Crystal	Symmetry	Case	Functional	Remark	Result	measured
L12 NbRu3	Pm-3m	-0.8% biaxial strain in the (111) plane	GGA-PBEsol	-	density of states N(E) averaged over approximately EF ± 0.2 eV 1.050 states/eV per atom; average electron speed at the Fermi level 5.042 10⁵ m/s; strain energy 3.598 meV atom⁻¹; mean biaxial stress (tension positive) -5.167 GPa	-
Ta2Pb	Cmcm	-	optB88-vdW	-	density of states N(E) averaged over approximately EF ± 0.2 eV 0.533 states/eV per atom	-
zeta′-SnAu5	-	+1.5% uniaxial strain along [0001], other dimensions held	TASK	-	density of states N(E) averaged over approximately EF ± 0.2 eV 0.252 states/eV per atom	-
Ru-Cu-Al compound Ru2CuAl3	P3m1, no. 156	on the lattice of Ag2CuAl3	WC	-	density of states N(E) averaged over approximately EF ± 0.2 eV 0.646 states/eV per atom	-
Hf2TiSe3Te3	P3m1	at 1.5 GPa	rVV10	-	density of states N(E) averaged over approximately EF ± 0.2 eV 0.314 states/eV per atom	-
Zr-Au-Zn compound Zr2AuZn	P4/mmm, no. 123	-	GGA-PBEsol	-	density of states N(E) averaged over approximately EF ± 0.2 eV 0.973 states/eV per atom; average electron speed at the Fermi level 3.558 10⁵ m/s; modulus of rigidity (Hill average) 33.05 GPa; Young's modulus (Voigt–Reuss–Hill average) 91.06 GPa; elastic constant C11 133.8 GPa; elastic constant C12 108.7 GPa	-
ZrMoSe2Te2	P3m1	-	LDA	-	density of states N(E) averaged over approximately EF ± 0.2 eV 0.365 states/eV per atom	-
Co3Ag3O4 (cobalt silver oxide)	R-3m, no. 166	-	PBEsol+SOC	not the ground state	density of states N(E) averaged over approximately EF ± 0.2 eV 1.073 states/eV per atom; largest local magnetic moment (spin contribution) 2.133 μB; maximum on-site orbital magnetic moment (absolute value) 0.135 μB	-
Ba-Pd-Al compound BaPd2Al3	P6/mmm, no. 191	-	LDA	-	density of states N(E) averaged over approximately EF ± 0.2 eV 0.704 states/eV per atom	-
VPd2Au	P4/mmm	-1.5% uniaxial strain along [100]	HSE	-	density of states N(E) averaged over approximately EF ± 0.2 eV 0.687 states/eV per atom; average electron speed at the Fermi level 4.824 10⁵ m/s; uniaxial stress σ (positive in tension) -0.645 GPa	-
HfZrSn2As2	P4mm	-	optPBE-vdW	-	density of states N(E) averaged over approximately EF ± 0.2 eV 0.469 states/eV per atom	-
Mo-Co compound MoCo2	Cmcm, no. 63	-	GGA-PBEsol	-	density of states N(E) averaged over approximately EF ± 0.2 eV 1.106 states/eV per atom; modulus of rigidity (Hill average) 133.8 GPa; Young's modulus (Voigt–Reuss–Hill average) 347.1 GPa; isotropic Poisson ratio (VRH) 0.298; longitudinal sound speed in the polycrystalline material 6.755 km/s; polycrystalline shear wave velocity 3.626 km/s	-
PbSi4C	Imm2, no. 44	-3.6% uniaxial strain along [010], other dimensions held	HISS	-	density of states N(E) averaged over approximately EF ± 0.2 eV 0.215 states/eV per atom; uniaxial stress σ (positive in tension) -6.466 GPa	-
La2Ni4ZnGe3 (lanthanum nickel zinc germanide)	P-4m2, no. 115	-	r²SCAN	-	density of states N(E) averaged over approximately EF ± 0.2 eV 0.629 states/eV per atom	-
Hg4SSe2Te	P4/mmm, no. 123	-	BLYP	-	density of states N(E) averaged over approximately EF ± 0.2 eV 0.643 states/eV per atom	-
Y-Ru-Ni compound Y3RuNi2	P4/mmm, no. 123	on the lattice of Y3RuAu2	HSE	-	density of states N(E) averaged over approximately EF ± 0.2 eV 0.510 states/eV per atom	-
fcc copper	-	-1% uniaxial strain along [110]	optB86b-vdW	-	density of states N(E) averaged over approximately EF ± 0.2 eV 0.296 states/eV per atom; average electron speed at the Fermi level 11.06 10⁵ m/s; Drude plasma energy ħω_p averaged over directions 9.085 eV; ρ0λ averaged over transport directions 6.646 10⁻¹⁶ Ω m²; strain energy 0.575 meV atom⁻¹; uniaxial stress σ (positive in tension) -1.487 GPa	unstrained Cu (Fm-3m): plasma energy = 8.8 eV (Drude fit to optical data)
Y-Rh-Pt-Pd compound YRhPtPd	Pmmm, no. 47	-	WC	-	density of states N(E) averaged over approximately EF ± 0.2 eV 1.091 states/eV per atom; average electron speed at the Fermi level 3.287 10⁵ m/s	-
Ta2CN	P3m1	-	r2SCAN+D3(BJ)	-	density of states N(E) averaged over approximately EF ± 0.2 eV 0.534 states/eV per atom; average electron speed at the Fermi level 3.669 10⁵ m/s; Drude plasma energy ħω_p averaged over directions 4.449 eV; in-plane Drude plasma frequency 4.091 eV; ħω_p,c 5.091 eV; ρ0λ averaged over transport directions 11.53 10⁻¹⁶ Ω m²	-
LaPt4Al3	R-3m	+1.5% biaxial strain in the (11-20) plane	r2SCAN+SOC	-	density of states N(E) averaged over approximately EF ± 0.2 eV 0.255 states/eV per atom	-
NiSi2	Fm-3m	-	HSE	-	density of states N(E) averaged over approximately EF ± 0.2 eV 0.238 states/eV per atom; average electron speed at the Fermi level 7.628 10⁵ m/s	-
Zr-V-Bi compound ZrVBi	I4/mmm, no. 139	-	AM05	-	density of states N(E) averaged over approximately EF ± 0.2 eV 0.854 states/eV per atom; spin polarization near EF -8.10 %; largest local magnetic moment (spin contribution) 0.479 μB	-
Sr-Mg-Au-Ga compound SrMgAu2Ga2	P-3m1, no. 164	-	rev-vdW-DF2	-	density of states N(E) averaged over approximately EF ± 0.2 eV 0.375 states/eV per atom	-
Nb-V compound NbV2	Fd-3m, no. 227	-	rMS-RPBEl	-	density of states N(E) averaged over approximately EF ± 0.2 eV 1.485 states/eV per atom	-
V-Ru compound V5Ru	Cmmm, no. 65	+1.5% biaxial strain in the (100) plane	optB88-vdW	-	density of states N(E) averaged over approximately EF ± 0.2 eV 0.977 states/eV per atom	-
Ti3TaSb2P2	P3m1, no. 156	on the lattice of ZrTi3Sb2P2	r²SCAN	-	density of states N(E) averaged over approximately EF ± 0.2 eV 0.420 states/eV per atom	-
AlZr	P-3m1	-	r²SCAN	-	density of states N(E) averaged over approximately EF ± 0.2 eV 0.606 states/eV per atom; average electron speed at the Fermi level 4.885 10⁵ m/s; Drude plasma energy ħω_p averaged over directions 4.743 eV; in-plane Drude plasma frequency 5.541 eV; ħω_p,c 2.464 eV; ρ0λ averaged over transport directions 12.71 10⁻¹⁶ Ω m²	-
SrRhCl6 (strontium rhodium chloride)	R-3m, no. 166	-	GGA-PBEsol	-	density of states N(E) averaged over approximately EF ± 0.2 eV 0.772 states/eV per atom; elastic constant C11 7.25 GPa; elastic constant C12 4.98 GPa; elastic constant C13 18.93 GPa; elastic constant C33 70.48 GPa; elastic constant C44 16.49 GPa	-
Hf-Sc-Ru compound HfSc2Ru3	P4/mmm, no. 123	-	optB88-vdW	-	density of states N(E) averaged over approximately EF ± 0.2 eV 0.568 states/eV per atom	-
Ta-V-Mn compound Ta2V3Mn	R-3m, no. 166	on the lattice of Zr2V3Mn	HSE	-	density of states N(E) averaged over approximately EF ± 0.2 eV 0.350 states/eV per atom	-
VHf2Se4Te2	P3m1, no. 156	on the lattice of Hf2SnSe4Te2	rVV10	-	density of states N(E) averaged over approximately EF ± 0.2 eV 0.420 states/eV per atom; spin polarization near EF 71.78 %; largest local magnetic moment (spin contribution) 1.492 μB	-
GeTe2	I4/mmm	-	r2SCAN+rVV10	doubtful	density of states N(E) averaged over approximately EF ± 0.2 eV 0.388 states/eV per atom	-